Simulation summary

According to r²SCAN, a sheet of Ta2Sn4S10TeSe (remark: doubtful) has a vacuum work function of 5.64 eV. At the rev-vdW-DF2 level, the (10-11) BaSr4 surface (space group R-3m, No. 166) (film thickness 10.9 Å) (remark: doubtful) shows a vacuum work function of 2.35 eV. According to r²SCAN, the (110) Mo surface (film thickness 11.2 Å) has a vacuum work function of 4.50 eV. When the (110) surface of Mo (Im-3m) is measured, the work function is 4.95 eV ((110) face). At the LDA level, the (11-20) CoAl3 surface (space group R-3m, No. 166) (film thickness 5.6 Å) shows a vacuum work function of 4.17 eV. At the GGA-PBEsol level, the (100) VReSi4 surface (space group C2/m, No. 12) (film thickness 11.5 Å) shows a vacuum work function of 4.49 eV. According to GGA-PBE, a (001)-oriented film of TiC (~9 Å thick, outermost Ti replaced by Zr) has a vacuum work function of 3.55 eV. At the AM05 level, the (10-10) surface of L11 NiCu (space group R-3m) (3.6 Å film) shows a vacuum work function of 4.72 eV. According to MS2, the (10-10) stage-1 LiC6 surface (film thickness 11.2 Å) has a vacuum work function of 5.67 eV. According to LDA, the Cd_Te^{0} defect (next to 3 Ni and 3 Ti) in a sheet of CdNiTiTe4 (supercell size: 28 atoms) (remark: doubtful) has a vacuum work function of 4.83 eV. At the GGA-PBE level, a (111)-oriented surface of damiaoite (PtIn2) (film thickness 3.7 Å) shows a vacuum work function of 3.83 eV. At the HSE level, a sheet of graphite (C) (space group P63/mmc) (2 layers) (remark: doubtful) shows a vacuum work function of 4.34 eV. Experimentally, C (graphene, P63/mmc) has a work function of 4.39 eV (monolayer, threshold X-PEEM). At the GGA-PBE level, the (010) Ca2SnGe surface (space group Amm2, No. 38) (film thickness 4.7 Å) shows a vacuum work function of 2.93 eV.